DFT results

crystal & space group & theory & result & experimental value \\
\hline
intermetallic LiLuPt2Be8 & R3m & HSE06 & theoretical least direct gap 1.11 eV & - \\
stishovite (SiO2) & P42/mnm & HSE06 & theoretical least direct gap 7.66 eV & optical gap = 8.75 eV (single crystal, 290 K, optical absorption threshold) \\
alpha-Al2O3 & R-3c & HSE06 & theoretical least direct gap 8.16 eV; density 4.00 g/cm³; energy above competing phases -342 meV/atom & band gap = 9.0 eV (sapphire, 300 K), density = 3.98 g/cm³ (sapphire, 293 K) \\
mercury vanadium oxide (HgVO3) & P-1 & HSEsol & theoretical least direct gap 3.09 eV; density 6.53 g/cm³; energy above competing phases -31 meV/atom & - \\
PdF2 & Pa-3 & HSE06 & theoretical least direct gap 3.15 eV & - \\
Be1 O8 Si1 Ta2 & I-4m2 & HSE06 & theoretical least direct gap 4.87 eV & - \\
Ag5 O4 P1 Se1 & P4/nmm & HSE06 & theoretical least direct gap 1.72 eV & - \\
LuBiO3 & R3c & r2SCAN & theoretical least direct gap 3.69 eV & - \\